Ni2Sc (Fd-3m) | PBEsol+DMFT | largest lasting moment of a d shell in the paramagnet 0.057 μB | largest instantaneous moment of a d shell 1.017 μB
PbPtAsO6 (P312), neutral Pt self-interstitial, 27-atom simulation cell | r²SCAN | density of states within about 0.4 eV of the Fermi level 0.241 states/eV per atom
(110) ZnCd2Se3 surface (Cmc2_1), 8.2-Å-thick slab | HSE12 | calculated band gap 2.9 eV [lab value: bulk ZnCd2Se3 (alloy, P63mc): band gap 1.99 eV (295 K, photoluminescence)]
Ag3Pd (P6_3/mmc), substitutional Li impurity at the Ag site, 1 out of 18 | r2SCAN+SOC (remark: doubtful: it includes the strain energy of another functional's geometry) | substitution energy -0.6 eV
Co2NiGa3 (P4/mmm), (110) surface, 5.9 Å film | r²SCAN | surface energy 1.7 J/m²
Al4AuPd3Ca2 (P-4m2), substitutional Zr impurity at the Ca site, 1 out of 8 | r2SCAN+SOC | density of states within about 0.4 eV of the Fermi level 0.497 states/eV per atom
(100) PdTa8 surface (I4/mmm), 14.4-Å-thick slab | r²SCAN | surface energy 3.3 J/m²
(0001) Al4CoIr2 surface (R-3m), 19.9-Å-thick slab | optB86b-vdW (remark: doubtful: it includes the strain energy of another functional's geometry) | surface energy 1.7 J/m²
Zn2AuCaGe (I4mm), neutral Ca-on-Au antisite, 25-atom cell, μ_i = μ_i(pure element) | vdW-DF3-opt1 (remark: doubtful: it includes the strain energy of another functional's geometry) | defect formation energy 1.7 eV
Na2LiCoH6, (110) film, about 7 Å thick, with Cl for the outermost H | PBEsol | height between the outermost atoms 8.644 Å | distance from a replaced site to the nearest atom of the rest of the film 2.250 Å
Ni8YLa3 (Cm), neutral vacancy on the La sublattice (next to 1 La, 12 Ni and 3 Y), 36-atom cell, μ_i = μ_i(pure element) | PET-OMat-S (machine-learned potential) | defect formation energy 0.0 eV
Al2InIr3 (P4/mmm) | PET-MAD-S 1.6 (machine-learned potential) | energy of formation -0.7 eV per atom
PtSeTe (P3m1), neutral Se-on-Pt antisite (site 2 of 5), 45-atom cell, μ_i = μ_i(pure element) | rVV10 | defect formation energy 1.4 eV
(100) TiLaGe surface (P4/nmm), 6.2-Å-thick slab | PBEsol+DMFT | largest lasting moment of a d shell in the paramagnet 0.294 μB | largest instantaneous moment of a d shell 1.661 μB | mass enhancement of the quasiparticles 1.123
(10-10) BiCuCa surface (P-62m), 6.2-Å-thick slab | r²SCAN | mean distance to the nearest neighbour 2.792 Å | distance between the film's outermost nuclei 5.281 Å | shortest distance between two atoms 2.393 Å
ordered Zr0.5Ti0.5Zn2 (F-43m), substitutional In impurity at the Zn site, 1 out of 16 | SOGGA11 (remark: doubtful: it includes the strain energy of another functional's geometry) | substitution energy 0.3 eV